Simulation summary

1. ZnAgPd2 (Fm-3m, cubic), at a pressure of 8 GPa: DFT (PBEsol) atomic volume 14.1 Å³/atom
2. TeO2 (tellurium dioxide) (Pmc21, orthorhombic): r²SCAN+rVV10 atomic volume 14.9 Å³/atom [measured: TeO2 (P41212): volume = 14.70 Å³/atom (diffraction)]